Calculated properties

Calculations on a (10-10) film of K2AlF6 (about 10 Å thick (on the ordered crystal's own axes), with Na for the outermost K) with HSE12 yield a work function Φ of 9.89 eV. Calculations on orthorhombic Ni3CuAl2 (space group Cmmm) with HISS yield a density of electronic states g(E) within roughly 0.4 eV on either side of the Fermi level of 0.276 states/eV per atom. With HSE06, we obtain for the S_{O} defect (3-fold site) in trigonal CaH12O6Cl2 (space group P321) (substituted fraction x = 1/12) a cell parameter a of 8.012 Å, a lattice parameter c of 4.079 Å, a mean dopant–neighbour distance over the 2 closest atoms of 1.350 Å and a ΔV/V (per-atom volumes) of 4.892 %. With r²SCAN, we obtain for tetragonal Sc4Rh5In (space group P4/mmm) a cell parameter a of 3.223 Å, a lattice parameter c of 15.89 Å, a mass density of 8.142 g/cc, a mean NN distance of 2.765 Å and a smallest interatomic separation of 2.749 Å. Calculations on the Vac_{K}^0 defect in hexagonal ordered Cs2.5K0.5Bi (space group P-6m2) (32 atoms/cell) with r²SCAN yield an average outward breathing displacement of the defect's nearest neighbours of 0.163 Å and a greatest distance moved by any host atom of 0.385 Å. With M06-HF, we obtain for ScSbO4 (space group P21/c) a calculated E_gap of 11.71 eV. With r²SCAN, we obtain for the Ir_{Rh} defect in cubic V7Rh (space group Im-3m) (substituted fraction x = 1/4) a substitution energy E_sub of -0.82 eV. With PBEsol, we obtain for the Mg_{Ta}^0 defect in tetragonal Mg3TaIr4 (space group P4/mmm) (pure-element reservoirs, 32-atom supercell) a ΔE_f of 1.99 eV. With PBEsol+DMFT, we obtain for a neutral Pd vacancy (site 1 of 4) in Cr2Pd9Sb (space group P4/mmm) (24-atom cell) a largest persistent d-electron local moment in the paramagnet of 4.343 Bohr magnetons and a largest instantaneous d-shell moment m_inst of 4.430 Bohr magnetons. With r²SCAN, we obtain for the Ga_{Cd} defect (site 3 of 5) in orthorhombic Cd5Hg2S6Se (space group Imm2) (substituted fraction x = 1/10) a cell parameter a of 4.191 Å, a length of lattice vector b of 4.201 Å, a lattice parameter c of 41.24 Å, a mean dopant–neighbour distance over the 4 closest atoms of 2.348 Å and a ΔV/V (per-atom volumes) of -0.429 %. In the lab, La2Pd2O5 (P42/m) shows a volume of 14.05 Å³/atom (diffraction). Calculations on La2Pd2O5 (space group P42/m) with r²SCAN yield an average volume per atom of 14.1 Å³/atom. Calculations on the (101) surface of Hf4FePt (space group P4/mcc) (4.2 Å film) with vdW-DF3-opt2 yield a work function Φ of 3.99 eV. With MACE-MPA-0 (machine-learned potential), we obtain for tetragonal CsNa2TaSe4 (space group I-42m) a modulus of rigidity (Hill average) of 7.78 GPa, a VRH-averaged elastic modulus E of 20.49 GPa, an elastic constant C11 of 33.32 GPa, an elastic constant C12 of 16.14 GPa, an elastic constant C13 of 12.90 GPa and an elastic constant C33 of 22.57 GPa. With HSE06, we obtain for the (110) surface of CoNiCu3 (space group I4mm) (5.3 Å film) (remark: doubtful: the cells may be in different spin or electronic states, so their differences needn't come from the stated change) a total magnetic moment per atom of 0.57 μB/atom. Calculations on Ni substituting for Ir in YIrAl4Si2 (space group P4/mmm) (1 in 4) with MS-PBEl yield a density of electronic states g(E) within roughly 0.4 eV on either side of the Fermi level of 0.304 states/eV per atom. With r²SCAN, we obtain for the (010) surface of monoclinic K2Sn3Te5 (space group C2/m) (9.0 Å thick layer) a surface energy of 0.25 J/m². Calculations on the Co_{Ir}^0 defect in tetragonal Ir2CoAl3 (space group P4/mmm) (pure-element reservoirs, 24-atom supercell) with BLYP (remark: doubtful: it includes the strain energy of another functional's geometry) yield a ΔE_f of 0.64 eV. With MS0, we obtain for a neutral La vacancy in BaLaAgS3 (space group P21/m) (24-atom cell) a calculated widest DOS gap near the Fermi level E_F of 1.699 eV and a calculated electronic gap between occupied and empty levels of 0.000 eV. With PET-OMat-S (machine-learned potential), we obtain for the Ti_{Hf} defect in tetragonal HfNi2Si2 (space group P4/nmm) (substituted fraction x = 1/8) a substitution energy E_sub of 0.69 eV. Calculations on Au3Sn2Sb2 (space group C2/m) with vdW-DF3-opt1 yield a density of electronic states g(E) within roughly 0.2 eV on either side of the Fermi level of 0.416 states/eV per atom. With HSE06, we obtain for the (11-20) surface of trigonal Sr2Ag2PBi (space group P3m1) (4.6 Å thick layer) a calculated E_gap of 1.13 eV. Measurements on Cu (Fm-3m) find a = 3.61 Å (cubic). Calculations on cubic Cu (space group Fm-3m) with r²SCAN yield a cell parameter a of 3.579 Å. With r2SCAN+rVV10, we obtain for CoSeBr (space group C2/m) a modulus of rigidity (Hill average) of 20.99 GPa, a VRH-averaged elastic modulus E of 53.05 GPa and a Hill-averaged Poisson ratio of 0.263. Calculations on the Nb_{V} defect (12-fold site) in tetragonal V5Sb4 (space group I4/m) (substituted fraction x = 1/15) with r²SCAN yield a cell parameter a of 9.898 Å, a lattice parameter c of 3.441 Å, a mean dopant–neighbour distance over the 12 closest atoms of 2.830 Å and a ΔV/V (per-atom volumes) of 0.777 %. Calculations on the Se_{S} defect (2-fold site) in triclinic KAsS3 (space group P1) (substituted fraction x = 1/18) with HSE06 yield a cell parameter a of 4.635 Å, a length of lattice vector b of 7.935 Å, a lattice parameter c of 7.814 Å, a mean shortest interatomic distance from the doping site of 2.184 Å and a ΔV/V (per-atom volumes) of 0.766 %. Calculations on monoclinic MnCo3Ni6 (space group P21/m) with r²SCAN yield a formation energy per atom of -0.06 eV atom⁻¹. With r2SCAN+D3(BJ), we obtain for the C_{B} defect in rhombohedral MoB3 (space group R-3m) (substituted fraction x = 1/24) a substitution energy E_sub of 1.13 eV. With LDA, we obtain for a two-dimensional crystal of YZnPS an ionization potential (IP) of 6.29 eV. With PBEsol, we obtain for the Pd_{Cd} defect in orthorhombic Cd2GeAs4 (space group Pnma) (substituted fraction x = 1/8) a substitution energy E_sub of 0.14 eV. Calculations on HfTa5Mo6 (space group Immm) with PET-MAD-S 1.6 (machine-learned potential) yield a modulus of rigidity (Hill average) of 68.30 GPa, a VRH-averaged elastic modulus E of 181.7 GPa, a Hill-averaged Poisson ratio of 0.330, a longitudinal wave velocity of the polycrystalline aggregate of 4.468 km/s, an isotropic aggregate V_S of 2.251 km/s and a Θ_D (elastic) of 292.1 K. When undoped HgTe (zincblende, F-43m) is measured, the band gap is 0.0 eV (298 K, zero-gap, direct). Calculations on the Ge_{Hg} defect in zinc-blende HgTe (substituted fraction x = 1/16) with HSE06 yield a calculated widest DOS gap near the Fermi level E_F of 0.537 eV and a calculated electronic gap between occupied and empty levels of 0.537 eV. With HISS, we obtain for the (11-20) surface of hexagonal Sc4InC2S (space group P-6m2) (6.7 Å thick layer) (remark: doubtful: it includes the strain energy of another functional's geometry) a surface energy of 1.62 J/m².